Task: estimate the LDA (VWN) result for SrTi2PbO6 (P4/mmm) (at 2 GPa).
Answer: computed Eg (direct) 1.991 eV

Q: What does LDA give for rhombohedral GaAl7P8 (R3m) (biaxial ε∥ = -1%, (11-20) plane)?
A: The computed Eg (direct) is 1.979 eV.

Task: estimate the PBEsol+U result for cubic perovskite lead titanate.
Answer: computed Eg (direct) 1.976 eV

Task: estimate the HSE06@PBE result for orthorhombic strontium hafnate (Imma) ((001) biaxial strain, ε∥ = +3%, ε⊥ = 0).
Answer: computed Eg (direct) 5.704 eV
When SrHfO3 (Pnma) is measured, the band gap is 6.1 eV (film, spectroscopic ellipsometry).

Task: estimate the HSE06@PBE result for orthorhombic BaTeF6 (Fdd2) (uniaxially strained by -2% along [010]).
Answer: computed Eg (direct) 7.149 eV

Task: estimate the GGA-PBEsol result for sphalerite-type cadmium selenide (biaxial ε∥ = -1%, (001) plane).
Answer: computed Eg (direct) 0.428 eV
Experimentally, unstrained CdSe (sphalerite, F-43m) has a band gap of 1.7 eV (300 K, direct).

Task: estimate the PBE0@PBE result for monoclinic SnGeSi2O8 (Pm) (+2.4% axial strain along [001] at fixed cross-section).
Answer: computed Eg (direct) 4.745 eV

Q: What does HSE06@PBE give for alpha-quartz silica (P3221) (biaxial ε∥ = -2.4%, (0001) plane)?
A: The computed Eg (direct) is 8.065 eV.
In experiments on unstrained SiO2 (P42/mnm), the optical gap is 8.75 eV (single crystal, 290 K, optical absorption threshold).

Task: estimate the r²SCAN result for rhombohedral SnGeTe2 (R-3m) (remark: doubtful: the gap is so narrow that the bands may be crossed or inverted).
Answer: computed Eg (direct) 0.145 eV

Q: What does B3PW91 give for HfSSe (P3m1) (-1% biaxial strain in the (0001) plane)?
A: The computed Eg (direct) is 2.774 eV.

Q: What does GW (G0W0 from PBE) give for orthorhombic titanium orthosilicate (Cmmm) (uniaxially strained by +0.8% along [100])?
A: The computed Eg (direct) is 2.705 eV.

Task: estimate the GW (G0W0 from PBEsol) result for 3C-SiC (F-43m) (+1% biaxial strain in the (001) plane).
Answer: computed Eg (direct) 5.528 eV
In experiments on unstrained SiC (3C, F-43m), the smallest direct gap is 5.8 eV (X5v-X1c critical point transition, assigned with band calculation, reflectivity).